How well do first-principles methods describe paratellurite (TeO2)?

C33
- lab: 105.71 GPa (tetragonal, single crystal, 298 K)
- lab: 105.8 GPa (single crystal)
- lab: 105.1 GPa (paratellurite, single crystal, 293 K)
- calculated, PBEsol: 117.2 GPa
- calculated, r2SCAN: 89.7 GPa
- calculated, MACE-MPA-0 (machine-learned potential): 72.35 GPa

Young's modulus
- lab: 45 GPa
- calculated, PBEsol: 71.48 GPa
- calculated, MACE-MPA-0 (machine-learned potential): 57.99 GPa
- calculated, HSE06: 61 GPa
- calculated, r2SCAN: 52 GPa

Debye temperature
- lab: 232 K (tetragonal, single crystal, calorimetric, low-temperature limit, from heat capacity at 0.06-0.28 K, relaxation calorimetry)
- calculated, r2SCAN: 250 K

Shear modulus
- lab: 20.42 GPa (tetragonal, 293 K, Hill average from single-crystal constants, ultrasonic pulse)
- lab: 19 GPa (paratellurite, 298 K, isotropic average)
- lab: 18.99 GPa (tetragonal, 298 K, Hill average from single-crystal constants, ultrasonic pulse)
- lab: 20.4 GPa (paratellurite, 298 K, isotropic average)
- calculated, HSE06: 26 GPa
- calculated, r2SCAN: 20 GPa
- calculated, MACE-MPA-0 (machine-learned potential): 23.7 GPa
- calculated, PBEsol: 29.04 GPa

Highest zone-center phonon (calculated without LO-TO splitting)
- lab: 786 cm⁻¹ (single crystal, 85 K, Raman scattering)
- lab: 784 cm⁻¹ (alpha-TeO2 tetragonal, single crystal, polarized Raman)
- calculated, r2SCAN+D3(BJ): 779.4 cm⁻¹
- calculated, PBEsol: 723 cm⁻¹
- calculated, r2SCAN+rVV10: 775 cm⁻¹
- calculated, HSE06: 813 cm⁻¹
- calculated, r2SCAN: 779.6 cm⁻¹
- calculated, r2SCAN+D4: 779 cm⁻¹

Poisson's ratio
- lab: 0.314 (tetragonal, 298 K, Hill average from single-crystal constants, ultrasonic pulse)
- lab: 0.303 (tetragonal, 293 K, Hill average from single-crystal constants, ultrasonic pulse)
- lab: 0.33
- lab: 0.31 (tetragonal, 298 K, Hill average from single-crystal constants, ultrasonic pulse)
- calculated, PBEsol: 0.231
- calculated, MACE-MPA-0 (machine-learned potential): 0.223
- calculated, r2SCAN: 0.28